Calculated properties

Formula; Space group; System; observed; Method; Remark; Highest zone-center phonon [cm-1]
NbSe2; -; sheet, +1.5% uniaxial strain in its plane, at right angles to a shortest lattice vector; -; DFT (PBE); without LO-TO splitting; 282
ordered In0.25Ga0.25Al0.5Sb; P-4m2; -; -; DFT (PBE); without LO-TO splitting; 314
halite (common salt); -; +1% uniaxial strain along [001]; NaCl (Fm-3m): highest zone-centre phonon = 164 cm⁻¹ (film, far-infrared transmission); DFT-LDA; "doubtful; without LO-TO splitting"; 201
ordered KI0.75Cl0.25; Pm-3m; -; -; DFT (PBE); without LO-TO splitting; 116
Ge2 Pb1 Sn1; Pmm2; -0.8% biaxial strain in the (100) plane; -; PET-OMAD-S (machine-learned potential); without LO-TO splitting; 225
SnBiSbTe4; -; sheet; -; DFT (PBEsol); without LO-TO splitting; 165
SiO2; P6422; +1.6% biaxial strain in the (0001) plane; unstrained SiO2 (rutile (stishovite), P42/mnm): highest zone-centre phonon = 967 cm⁻¹ (Raman scattering); non-SCC DFTB (tight binding); without LO-TO splitting; 1196
ordered MgS0.5Se0.5; P4/mmm; -; -; MACE-MPA-0 (machine-learned potential); without LO-TO splitting; 254
ordered Sn0.6Si0.4; R3m; -; -; MACE-MPA-0 (machine-learned potential); without LO-TO splitting; 365
ordered Mg0.5Cd0.5S; R3m; -; -; DFT (PBE); without LO-TO splitting; 362
Br1 K1 La1 N1; R3m; -; -; PET-OMat-S+D3(BJ) (machine-learned potential); without LO-TO splitting; 376
Ag1 Bi1 O2; R-3m; -; -; r2SCAN meta-GGA; without LO-TO splitting; 554
Mg3 O7 Zn4; R3m; R3m order with 29% unlike pairs; -; rigid-ion Morse (force field); without LO-TO splitting; 715
Cd1 Mg4 O6 Zn1; P-3m1; -; -; SevenNet-0 (machine-learned potential); without LO-TO splitting; 584
Co1 Fe2 Pt2 Ru3; Pmm2; -; -; PET-OMat-S (machine-learned potential); without LO-TO splitting; 220
Ge1 Sc2 Te4; -; 2D form; -; DFT (PBE); without LO-TO splitting; 237
RbN2; I4/mmm; +0.75% biaxial strain in the (100) plane; -; PET-OMat-S (machine-learned potential); without LO-TO splitting; 1939
Ba2ZrTiO6; Fm-3m; -; -; DFT (PBEsol); without LO-TO splitting; 771
Ag1 Al2 Cu1; P3m1; -; -; DFT (PBEsol); without LO-TO splitting; 336
zinc-blende Si0.5Ge0.5; -; -1.5% biaxial strain in the (001) plane; Si0.5Ge0.5 (diamond-type random alloy, Fd-3m): highest zone-centre phonon = 490 cm⁻¹ (film, 300 K, Raman scattering); SevenNet-0 (machine-learned potential); without LO-TO splitting; 336
diamond cubic elemental tin; -; -1.6% uniaxial strain along [001]; Sn (alpha-Sn, diamond structure, Fd-3m): highest zone-centre phonon = 197 cm⁻¹ (film, Raman spectroscopy); PET-OMAD-S (machine-learned potential); without LO-TO splitting; 186
Al1 H1 O2; Pnma; on the lattice of HGaO2; unstrained Al1 H1 O2 (boehmite, orthorhombic, Cmc21): highest zone-centre phonon = 3290 cm⁻¹ (powder, 300 K, FTIR); DFT (PBEsol); without LO-TO splitting; 2974
Ge1 La1 Sn1; I-4m2; -; -; MACE-MPA-0 (machine-learned potential); without LO-TO splitting; 190
WC-type niobium(III) nitride; -; -; -; PET-MAD-S 1.6 (machine-learned potential); without LO-TO splitting; 514